Calculated properties

intermetallic MgTiIrGa (space group F$\bar{4}$3m, No. 216) / DFT (r2SCAN) (remark: without LO-TO splitting) / highest optical phonon frequency at Γ: 341 cm⁻¹
lutetium gold oxide Lu$_{3}$AuO$_{6}$ (space group P$\bar{1}$, No. 2), on the lattice of Lu3CuO6 / SevenNet-l3i5 (machine-learned potential) (remark: without LO-TO splitting) / highest optical phonon frequency at Γ: 668 cm⁻¹
HfRh2Ni (space group P4/mmm) / DFT (r2SCAN) (remark: without LO-TO splitting) / highest optical phonon frequency at Γ: 227 cm⁻¹
silver aluminum oxide AgAlO$_{2}$ (space group P3m1, No. 156) / DFT (r2SCAN) (remark: without LO-TO splitting) / highest optical phonon frequency at Γ: 681 cm⁻¹; vs measured: AgAlO2 (3-layer polytype, R-3m): highest zone-centre phonon 711 cm⁻¹ (powder, Raman)
intermetallic SrPdZnGa$_{2}$ (space group I$\bar{4}$m2, No. 119) / PET-OMAD-S (machine-learned potential) (remark: without LO-TO splitting) / highest optical phonon frequency at Γ: 197 cm⁻¹
gallium aluminum nitride GaAl$_{3}$N$_{4}$ (space group P3m1, No. 156), +1.2% uniaxial strain along [0001] / DFT (PBEsol) (remark: without LO-TO splitting) / highest optical phonon frequency at Γ: 797 cm⁻¹
intermetallic Ba$_{3}$La (space group Pmm2, No. 25) / PET-OMAD-S (machine-learned potential) (remark: without LO-TO splitting) / highest optical phonon frequency at Γ: 79 cm⁻¹
lead mercury zinc telluride PbHg$_{2}$ZnTe$_{4}$ (space group R3m, No. 160) / PET-OMAD-S (machine-learned potential) (remark: without LO-TO splitting) / highest optical phonon frequency at Γ: 171 cm⁻¹
molybdenum chromium boride MoCrB$_{2}$ (space group Amm2, No. 38) / hybrid DFT (HSE06) (remark: without LO-TO splitting) / highest optical phonon frequency at Γ: 794 cm⁻¹
In$_{2}$GeTe (space group I$\bar{4}$2d, No. 122), -1.6% biaxial strain in the (001) plane / SG4 (remark: without LO-TO splitting) / highest optical phonon frequency at Γ: 246 cm⁻¹
KHCl$_{2}$ (space group C2/c, No. 15) / MACE-MPA-0 (machine-learned potential) (remark: doubtful: it relaxed to a cell whose proportions differ from the given one's by over 8%; without LO-TO splitting) / highest optical phonon frequency at Γ: 997 cm⁻¹
1T-HfSe$_{2}$ (space group P$\bar{3}$m1, No. 164), +1.6% uniaxial strain along [1-100] / PET-MAD-S 1.6+D3(BJ) (machine-learned potential) (remark: without LO-TO splitting) / highest optical phonon frequency at Γ: 223 cm⁻¹
calcium tin selenide Ca$_{2}$SnSe$_{3}$ (space group P$\bar{3}$m1, No. 164) / MACE-MPA-0 (machine-learned potential) (remark: without LO-TO splitting) / highest optical phonon frequency at Γ: 244 cm⁻¹
intermetallic Ir$_{3}$Zn (space group P4/mmm, No. 123) / rev-vdW-DF2 (remark: without LO-TO splitting) / highest optical phonon frequency at Γ: 209 cm⁻¹
Sr2TiZrO6 (space group C2/m) / DFT (PBEsol) (remark: without LO-TO splitting) / highest optical phonon frequency at Γ: 805 cm⁻¹
LiCu2BiS4 (space group I-42m), +0.75% biaxial strain in the (001) plane / DFT (r2SCAN) (remark: without LO-TO splitting) / highest optical phonon frequency at Γ: 397 cm⁻¹
Cs$_{4}$Na$_{2}$Li$_{2}$TeSe$_{3}$ (space group Fmm2, No. 42), at 6 GPa / hybrid DFT (HSE06) (remark: without LO-TO splitting) / highest optical phonon frequency at Γ: 349 cm⁻¹
InB$_{4}$NAs$_{4}$ (space group R3m, No. 160), -2.4% biaxial strain in the (10-10) plane / DFT (PBEsol) (remark: without LO-TO splitting) / highest optical phonon frequency at Γ: 997 cm⁻¹
intermetallic Ga$_{5}$Sn (space group Cmmm, No. 65) / DFT (r2SCAN) (remark: without LO-TO splitting) / highest optical phonon frequency at Γ: 141 cm⁻¹
CsSnF$_{2}$Br (space group Cm, No. 8) / DFT (PBEsol) (remark: without LO-TO splitting) / highest optical phonon frequency at Γ: 388 cm⁻¹
SrGeN2O8 (space group C2/m) / DFT (PBEsol) (remark: without LO-TO splitting) / highest optical phonon frequency at Γ: 1119 cm⁻¹
GaAlBSb3 (space group Imm2) / DFT (r2SCAN) (remark: without LO-TO splitting) / highest optical phonon frequency at Γ: 507 cm⁻¹
zirconium sulfide ZrS$_{3}$ (space group P2$_{1}$/m, No. 11) / GFN1-xTB (tight binding) (remark: doubtful: it relaxed to a cell whose proportions differ from the given one's by over 8%; without LO-TO splitting) / highest optical phonon frequency at Γ: 478 cm⁻¹; vs measured: highest zone-centre phonon 530 cm⁻¹ (Raman)
LaLu2Ga2 (space group I4/mmm) / DFT (PBEsol) (remark: without LO-TO splitting) / highest optical phonon frequency at Γ: 225 cm⁻¹
intermetallic TiRu$_{2}$ (space group Fd$\bar{3}$m, No. 227) / AM05 (remark: without LO-TO splitting) / highest optical phonon frequency at Γ: 330 cm⁻¹
Al$_{4}$BSb$_{5}$ (space group Imm2, No. 44) / PET-OMAD-S (machine-learned potential) (remark: without LO-TO splitting) / highest optical phonon frequency at Γ: 521 cm⁻¹
aluminum boride Al$_{2}$B (space group P$\bar{3}$m1, No. 164) / BEEF-vdW (remark: without LO-TO splitting) / highest optical phonon frequency at Γ: 600 cm⁻¹
potassium indium bromide KIn$_{3}$Br$_{4}$ (space group Cmmm, No. 65) / DFT (r2SCAN) (remark: without LO-TO splitting) / highest optical phonon frequency at Γ: 120 cm⁻¹
RbLi5Bi2 (space group P3m1) / optB88-vdW (remark: without LO-TO splitting) / highest optical phonon frequency at Γ: 422 cm⁻¹
PbCdSe2 (space group R-3m), -1% uniaxial strain along [0001] / DFT (PBEsol) (remark: without LO-TO splitting) / highest optical phonon frequency at Γ: 153 cm⁻¹
CdHgZn2Te4 (space group Cm), +1% uniaxial strain along [100] / hybrid DFT (HSE06) (remark: without LO-TO splitting) / highest optical phonon frequency at Γ: 170 cm⁻¹
intermetallic Sc$_{4}$TiVNi$_{6}$ (space group C2/m, No. 12), at 10 GPa / DFT (PBEsol) (remark: without LO-TO splitting) / highest optical phonon frequency at Γ: 307 cm⁻¹